Q: What does DFT (PBEsol) give for F6GaY (Fm-3m, no. 225)?
A: The cell volume per atom is 16.6 Å^3/atom.

Q: What does PET-OMat-S (machine-learned potential) give for Au2SnSb2 (R-3m)?
A: The cell volume per atom is 24.6 Å^3/atom.

Task: estimate the r2SCAN meta-GGA result for LaO2Sc (C2/m, no. 12).
Answer: cell volume per atom 19.5 Å^3/atom

Q: What does r2SCAN+SOC give for YIrGa (Pnma)?
A: The cell volume per atom is 18.9 Å^3/atom.

Task: estimate the PET-OMat-S (machine-learned potential) result for Al2Ge2Sr3 (Immm, no. 71).
Answer: cell volume per atom 28.7 Å^3/atom

Q: What does MACE-MPA-0 (machine-learned potential) give for CaAs2 (P21/m)?
A: The cell volume per atom is 22.9 Å^3/atom.

As measured, BRbS3 (P21/c) has a volume of 23.33 Å³/atom (diffraction).
Task: estimate the HSE06 hybrid DFT result for BRbS3 (P2_1/c, no. 14).
Answer: cell volume per atom 24.5 Å^3/atom

When BaFSbSe2 (P-1) is measured, the volume is 26.88 Å³/atom (293 K, diffraction).
Q: What does HSE06+D3 give for BaFSbSe2 (P2_1/c, no. 14)?
A: The cell volume per atom is 28.1 Å^3/atom.

Task: estimate the HSE06 hybrid DFT result for YIn3Ir4O14 (R-3m) (remark: doubtful).
Answer: cell volume per atom 11.4 Å^3/atom

Q: What does DFT (PBEsol) give for Au6Cu2TiZr3 (I4mm, no. 107)?
A: The cell volume per atom is 17.1 Å^3/atom.

Task: estimate the MACE-MPA-0 (machine-learned potential) result for Be2CaP2 (P-3m1, no. 164).
Answer: cell volume per atom 16.0 Å^3/atom

Q: What does DFT (PBEsol) give for Mg4In3Al (P4/mmm)?
A: The cell volume per atom is 21.6 Å^3/atom.

Experiment gives FeSn (P6/mmm) a volume of 18.15 Å³/atom (diffraction).
Q: What does PET-OMat-S (machine-learned potential) give for FeSn (Cmmm, no. 65)?
A: The cell volume per atom is 18.1 Å^3/atom.

Task: estimate the DFT (PBEsol) result for BiIn2Se (C2/m, no. 12).
Answer: cell volume per atom 27.3 Å^3/atom

Q: What does HSE06 hybrid DFT give for I4In2RbTl (P2/m, no. 10)?
A: The cell volume per atom is 45.9 Å^3/atom.

Task: estimate the HSE06 hybrid DFT result for Co2GeLaN (Cmcm, no. 63) (remark: doubtful: the cell isn't fully relaxed).
Answer: cell volume per atom 15.2 Å^3/atom

Task: estimate the HSE06 hybrid DFT result for Li2MnO6Te (C2, no. 5).
Answer: cell volume per atom 10.7 Å^3/atom

Task: estimate the DFT (PBEsol) result for InScYZn (P4_2/mmc, no. 131).
Answer: cell volume per atom 22.0 Å^3/atom

Q: What does HSE06+D3 give for AlGaIn6S2Se6 (P1, no. 1)?
A: The cell volume per atom is 28.0 Å^3/atom.

Q: What does SevenNet-l3i5 (machine-learned potential) give for Co4Mg6Sc3Y (Cm, no. 8) (remark: doubtful: it relaxed to a cell whose proportions differ from the given one's by over 8%)?
A: The cell volume per atom is 20.0 Å^3/atom.

Q: What does DFT (PBEsol) give for V4SeS3 (Pm)?
A: The cell volume per atom is 13.6 Å^3/atom.

Task: estimate the PET-MAD-S 1.6 (machine-learned potential) result for Sc6Zn2CS (C2/m).
Answer: cell volume per atom 19.2 Å^3/atom

Q: What does DFT (PBEsol) give for Ni6AuAg3In2 (P3m1)?
A: The cell volume per atom is 15.5 Å^3/atom.

Task: estimate the DFT (PBEsol) result for Al2Cu5Si (I4/mmm, no. 139).
Answer: cell volume per atom 12.3 Å^3/atom

Task: estimate the DFT (PBEsol) result for Nb4TaTi4 (Fmm2, no. 42).
Answer: cell volume per atom 17.0 Å^3/atom

Q: What does DFT (PBEsol) give for CdHfN2 (P3m1, no. 156)?
A: The cell volume per atom is 13.4 Å^3/atom.

Q: What does DFT (PBEsol) give for Sc2TiZn3 (P4/mmm, no. 123)?
A: The cell volume per atom is 16.9 Å^3/atom.

Q: What does HSE06 hybrid DFT give for CrInMo4V6 (Imm2, no. 44)?
A: The cell volume per atom is 14.2 Å^3/atom.

Q: What does DFT (PBEsol) give for ZnHfN2 (P3m1)?
A: The cell volume per atom is 11.9 Å^3/atom.

Task: estimate the r2SCAN+rVV10 result for FeIrV6 (Pm-3, no. 200).
Answer: cell volume per atom 12.8 Å^3/atom

Q: What does DFT (PBEsol) give for BaSrCa4O6 (C2/m)?
A: The cell volume per atom is 15.3 Å^3/atom.

When PdTe (P63/mmc) is measured, the volume is 21.17 Å³/atom (diffraction).
Q: What does HSE06 hybrid DFT give for NiAs-type PdTe?
A: The cell volume per atom is 21.4 Å^3/atom.